Computed values

With DFT-PBEsol, we obtain for TiHfCd2O6 [R3] (biaxially strained by +2% in the (0001) plane) a lattice constant a of 5.546 Å, a cell parameter along the c axis of 13.63 Å, a crystal density of 7.506 g/cm³, an average nearest-neighbor distance of 2.038 Å, a min. Cd–1NN distance of 2.230 Å and a largest Cd–ligand distance in the first coordination shell of 2.503 Å. With DFT-r2SCAN, we obtain for HfGeTe4 [Cmc21] an E_f of -0.53 eV atom⁻¹. Calculations on MgSiAs2 [P3m1] with SCAN yield a V/N of 23.8 A^3/atom. With DFT-PBE, we obtain for NiEr2SiGe [C2/m] a lattice constant a of 10.21 Å, a lattice parameter b of 4.185 Å, a cell parameter along the c axis of 9.988 Å and an angle between the a and c axes of the conventional cell of 117.6 °. With DFT-r2SCAN, we obtain for Pb6GaAlZr10 [P-31m] an E_f of -0.50 eV atom⁻¹. Calculations on a 2D slab of Sb2STe2 (in-plane εxx = εyy = -2.4%) with DFT-PBE yield a VBM depth below vacuum of 5.01 eV. Calculations on Al4Nb3Ta3 [Amm2] with MACE-MPA-0 (machine-learned potential) (remark: without LO-TO splitting) yield a highest optical phonon frequency at Γ of 439 cm^-1. Calculations on CoNiCu [Imm2] with DFT-PBEsol yield a net spin moment of 0.74 μB per atom. Calculations on KIO3 [P1] with DFT-PBE yield an E_f of -0.89 eV atom⁻¹. Experiment gives it a formation enthalpy of -1.054 eV/atom (298 K). With PBE0@PBE, we obtain for SnCO4 [I-4] (biaxially strained by -2.4% in the (001) plane) a calculated energy gap of 5.09 eV. Calculations on 2H-SiGe (biaxially strained by +3.6% in the (0001) plane, cell otherwise fixed) with MACE-MPA-0 (machine-learned potential) (remark: without LO-TO splitting) yield a highest optical phonon frequency at Γ of 286 cm^-1. In experiments on Si0.5Ge0.5 (diamond-type random alloy, Fd-3m), the highest zone-centre phonon is 490 cm⁻¹ (film, 300 K, Raman scattering). With DFT-PBE, we obtain for ZnMgSe2 [Cm] (-1.2% [001] uniaxial strain) a conduction-band effective mass of 0.15 m₀. With DFT-r2SCAN, we obtain for Ga7Te10 [R32] (+1.2% [1-100] uniaxial strain) a strain energy of 0.417 meV per atom and an applied uniaxial stress (σ > 0 for tension) of 0.377 GPa. With SevenNet-0 (machine-learned potential), we obtain for Ba2BiTaO6 [P4/mmm] an E_f of -2.44 eV atom⁻¹. Calculations on Sc2Se2Te [R3m] with GW (G₀W₀@PBEsol) yield a calculated direct band gap of 1.821 eV. With DFT-PBEsol, we obtain for PdNi2TaTi2Ge3 [Amm2] (biaxially strained by +0.75% in the (001) plane) a lattice constant a of 3.736 Å, a lattice parameter b of 10.81 Å, a cell parameter along the c axis of 6.382 Å, a crystal density of 9.255 g/cm³, an average nearest-neighbor distance of 2.459 Å and a min. Ta–1NN distance of 2.574 Å.